Calculations on monoclinic MnSnS4 (space group P2/m) (AFM stacking of FM (010) layers) with r²SCAN+rVV10 yield a volume of 21 Å³/atom.
With rVV10, we obtain for B2 MgLa a volume of 31 Å³/atom. Experimentally, MgLa (Pm-3m) has a volume of 31.17 Å³/atom (diffraction).
Calculations on triclinic C12H4I4O2S4 (space group P-1) with HSE06+D3(BJ) yield a volume of 17 Å³/atom. In experiments on C12H4I4O2S4 (P-1), the volume is 17.76 Å³/atom (300 K, diffraction).
With r²SCAN, we obtain for tetragonal AgScF4 (space group P4/mmm) a volume of 13 Å³/atom.
With GGA-PBEsol, we obtain for MnCo3Ga2 (space group P-3m1) (at 3 GPa) a volume of 11 Å³/atom.
With HSE, we obtain for tetragonal Li10Zn4O9 (space group P42/nmc) (ε_biax = +1% in the (001) plane) a volume of 10 Å³/atom.
With r²SCAN, we obtain for tetragonal Pb2Cd2SnS5 (space group I4mm) a volume of 24 Å³/atom.
With PET-MAD-S 1.6 (machine-learned potential), we obtain for tetragonal Pt5NiPdSi2 (space group I-4m2) (ε_biax = -0.5% in the (001) plane) a volume of 16 Å³/atom.
With PET-OMat-S (machine-learned potential), we obtain for MoCrSb4 (space group Cm) (+1.2% biaxial strain in the (001) plane) a volume of 21 Å³/atom.
With r²SCAN, we obtain for hexagonal BaSe (space group P63mc) a volume of 43 Å³/atom. In the lab, BaSe (Fm-3m) shows a volume of 35.94 Å³/atom (diffraction).
Calculations on rhombohedral Ba2LaRuO6 (space group R-3) (uniaxially strained by +1% along [0001]) with GGA-PBEsol yield a volume of 15 Å³/atom. Experiment gives unstrained Ba2LaRuO6 (P-1) a volume of 15.59 Å³/atom (diffraction).
Calculations on rhombohedral TaMoS2Se2 (space group R3m) with rev-vdW-DF2 yield a volume of 20 Å³/atom.
Calculations on Ta5Mo (space group Cmmm) (at 12 GPa) with GGA-PBEsol yield a volume of 16 Å³/atom.
With PET-OMAD-S (machine-learned potential), we obtain for orthorhombic Ca3LaSe4 (space group Cmmm) (uniaxially strained by -0.75% along [010]) a volume of 26 Å³/atom.
Calculations on La2AuZnSi2 (space group P-6m2) with r²SCAN yield a volume of 23 Å³/atom.
With WC, we obtain for La2PdAs2 (space group P63/mmc) (at 1.5 GPa) a volume of 24 Å³/atom.
Calculations on hexagonal H4NiNBr3 (space group P63) with GGA-PBEsol yield a volume of 16 Å³/atom.
With Stillinger-Weber (force field), we obtain for trigonal Zn6S5Se (space group P31m) a volume of 20 Å³/atom.
With r²SCAN, we obtain for rhombohedral V5CN4 (space group R-3m) a volume of 9 Å³/atom.
With r²SCAN, we obtain for tetragonal CrPd3 (space group I4/mmm) (under 5 GPa) a volume of 14 Å³/atom.
Calculations on tetragonal Al3Mo2Cu (space group P4/mmm) with r²SCAN yield a volume of 15 Å³/atom.
Calculations on Cd3HgS4 (space group Pm-3m) with LDA yield a volume of 20 Å³/atom.
With LDA, we obtain for Cr7Sn (space group Pm-3) a volume of 12 Å³/atom.
Calculations on orthorhombic Pb2SnS3 (space group Amm2) (uniaxially strained by -1% along [001]) with rev-vdW-DF2 yield a volume of 25 Å³/atom.